First-principles data

zinc-blende AlP (space group F-43m) | TPSS | theoretical smallest direct gap: 3.495 eV; vs experimental value: smallest direct gap 3.6 eV (298 K)
rhombohedral NbSiC$_{2}$ (space group #160) | GGA-PBEsol | volume: 12 Å³/atom
trigonal InB$_{2}$N$_{3}$ (space group #156) | PET-OMAD-S (machine-learned potential) | shear modulus (Hill average): 114.0 GPa | Young's modulus (Hill average): 292.3 GPa | elastic constant C11: 323.1 GPa | elastic constant C12: 148.7 GPa | elastic constant C13: 124.3 GPa | elastic constant C33: 643.2 GPa
cubic Zn$_{3}$CdSe$_{4}$ (space group #215) | MS2 (remark: doubtful: it includes the strain energy of another functional's geometry) | energy of mixing from ZnSe and CdSe in the F-43m structure: 13.39 meV/atom
cubic NaLi$_{2}$Bi (space group #225), lattice parameters set to NaLi$_{2}$Sb values | r²SCAN | hole mass (harmonic mean over directions): 0.188 m_e
Ta (space group Im-3m) | PET-OMAD-S (machine-learned potential) | volume: 18 Å³/atom; vs experimental value: volume 18.01 Å³/atom (diffraction)
rutile IrO$_{2}$ | PET-OMAD-S (machine-learned potential) (remark: without LO-TO splitting) | highest zone-center phonon frequency: 774 cm-1; vs experimental value: highest zone-centre phonon 752 cm⁻¹ (rutile, A1g, highest of Raman-active modes only, Raman scattering)
rock-salt ScAs (space group #225), biaxially strained by +2.4% in the (001) plane, cell otherwise fixed | GGA-PBEsol | phonon-limited resistivity at 300 K: 17 μΩ cm; vs experimental value: unstrained ScAs (Fm-3m): resistivity 219 μΩ cm (powder, 300 K, four-lead)
hexagonal Zr$_{2}$HfC (space group #194) | r²SCAN | lowest optical phonon at the zone centre (negative if imaginary): 47.35 cm⁻¹
cubic NiSi$_{2}$ (space group #225) | GGA-PBE (remark: without LO-TO splitting) | highest zone-center phonon frequency: 316 cm-1
orthorhombic Ti$_{2}$NbMoN$_{4}$ (space group #65) | GGA-PBEsol | elastic Debye temperature: 718.0 K
tetragonal TiRuAgAl (space group #119) | RPBE | density of states within about 0.2 eV of the Fermi level: 0.701 states/eV per atom | mean Fermi velocity: 3.273 10⁵ m/s
trigonal IrNi (space group #164) | PET-OMat-S (machine-learned potential) | volume: 13 Å³/atom
tetragonal CaNi$_{2}$Ge$_{2}$ (space group #139) | MS2 (remark: doubtful: it includes the strain energy of another functional's geometry) | formation energy: -0.5 eV/atom
cubic antiperovskite Na$_{3}$OCl, (001) in-plane biaxial strain of +0.5% | r²SCAN | theoretical smallest direct gap: 2.690 eV
rhombohedral KYO$_{2}$ (space group #166) | GGA-PBEsol | volume: 16 Å³/atom
rhombohedral RuAl (space group #166) | GGA-PBEsol | bulk modulus: 221 GPa; vs experimental value: RuAl (Pm-3m): bulk modulus 208 GPa
B2 CoAl, (111) in-plane biaxial strain of +0.75% | EAM (force field) | volume: 13 Å³/atom
cubic BAs (space group F-43m), +0.75% biaxial strain in the (001) plane | PBEsol on HSE06 bands + SOC | electron mobility at 300 K (mean over directions): 2006 cm²/(V s) | electron mobility at 300 K (in the strained plane, on average): 2786 cm²/(V s) | electron mobility at 300 K (normal to the strained plane): 446.2 cm²/(V s) | hole mobility at 300 K (mean over directions): 3792 cm²/(V s) | hole mobility at 300 K (in the strained plane, on average): 3936 cm²/(V s) | hole mobility at 300 K (normal to the strained plane): 3502 cm²/(V s)
tetragonal AlB$_{2}$N$_{2}$P (space group #119) | GGA-PBEsol | mean electron effective mass: 0.33 m_e
trigonal NbMoN (space group #156) | GGA-PBEsol (remark: without LO-TO splitting) | highest zone-center phonon frequency: 494 cm-1
cubic spinel ZnGa$_{2}$O$_{4}$ | GGA-PBEsol | lowest optical phonon at the zone centre (negative if imaginary): 127.1 cm⁻¹ | mean lattice thermal conductivity at 300 K: 22.36 W/(m K) | mean lattice thermal conductivity at 300 K with a single isotope of each element: 22.71 W/(m K); vs experimental value: thermal conductivity 22.1 W/(m K) (spinel, single crystal, 298 K)
BSb (space group F-43m) | LDA | volume: 17 Å³/atom
B2 RuTi (space group Pm-3m) | r²SCAN | density of states within about 0.2 eV of the Fermi level: 0.225 states/eV per atom | mean Fermi velocity: 7.494 10⁵ m/s | Drude plasma energy (mean over directions): 4.715 eV | resistivity times mean free path, ρλ (mean over directions): 16.53 10⁻¹⁶ Ω m²